Q: What does DFT-PBEsol give for Y2Sc3In2N7 (R3m)?
A: The formation energy is -1.4 eV atom⁻¹.

Q: What does DFT-PBEsol give for NiWO4 (P2/c) (-0.75% uniaxial strain along [001])?
A: The maximum local spin moment is 1.541 μB, the strain energy is 0.491 meV per atom and the axial stress under uniaxial loading (tensile positive) is -1.803 GPa.
Experimentally, NiWO4 (P2/c) has an ordered moment of 2.25 μB (for Ni, by neutron diffraction, on a single crystal).

Task: estimate the DFT-PBEsol result for Ni$_3$CoTi$_2$Si$_6$ (Amm2).
Answer: atomic volume 14 A^3/atom

Q: What does DFT-PBE give for ordered Na$_{0.75}$Li$_{0.25}$FeO$_2$ (P1)?
A: The maximum local spin moment is 3.243 μB.

Q: What does DFT-PBE give for PdAgNaH$_4$ (P4/nmm) (remark: doubtful)?
A: The average high-frequency dielectric constant is 5.588.

Task: estimate the PBEsol+D3 result for InCd (Pm$\bar{3}$m).
Answer: theoretical band-gap energy 0.0 eV

Task: estimate the DFT-PBE result for SnCu$_2$Ag (Fm$\bar{3}$m) ((111)-plane biaxial strain: +3%).
Answer: unit-cell parameter a 6.472 angstrom, crystal density 8.680 g/cc, average nearest-neighbour interatomic distance 2.705 angstrom, d$_{min}$(Sn–first shell) 2.700 angstrom, longest Sn–neighbour distance in the first coordination sphere 2.836 angstrom and strain along the (111) plane normal -1.936 %

Q: What does SevenNet-0 (machine-learned potential) give for Pb$_2$NI (R$\bar{3}$m)?
A: The lowest zone-center optical phonon frequency (negative if imaginary) is -70.64 cm⁻¹.

Task: estimate the DFT-PBE result for ordered Mg$_{0.5}$Zn$_{0.5}$Te$_{0.25}$Se$_{0.75}$ (Fmm2) ((001)-plane biaxial strain: +0.75%).
Answer: CBM effective mass 0.14 m_0

Task: estimate the DFT-PBE result for Ti$_2$FeS$_2$Se$_2$ (C2/m) (under an applied pressure of 20 GPa).
Answer: atomic volume 14 A^3/atom

Task: estimate the DFT-PBE result for Ga$_5$InPAs$_5$ (Cm).
Answer: d$_{min}$(P–first shell) 2.404 angstrom and longest P–neighbour distance in the first coordination sphere 2.564 angstrom

Task: estimate the PET-OMat-S (machine-learned potential) result for B2 CoFe (Pm-3m) (+3% uniaxial strain along [111]).
Answer: strain energy 8.784 meV per atom and axial stress under uniaxial loading (tensile positive) 7.902 GPa

Q: What does CHGNet 0.3.0 (machine-learned potential) give for ordered PbZr$_{0.5}$Ti$_{0.5}$O$_3$ (R3m) ((0001)-plane biaxial strain: -0.8%)?
A: The strain energy is 1.120 meV per atom and the direction-averaged in-plane stress σ$_{ip}$ (positive for tension) is -1.623 GPa.

Task: estimate the GFN1-xTB (tight binding) result for ordered Si$_{0.5}$Ge$_{0.3}$Sn$_{0.2}$ (R3m) (+2.4% [0001] uniaxial strain).
Answer: strain energy 4.587 meV per atom and axial stress under uniaxial loading (tensile positive) 2.338 GPa

Task: estimate the DFT (r2SCAN) result for SnSiO4 (I-4m2).
Answer: directionally averaged hole effective mass (harmonic mean) 2.748 m_0

Q: What does r2SCAN+rVV10 give for Si$_5$CGe$_4$ (Imm2)?
A: The atomic volume is 19 A^3/atom.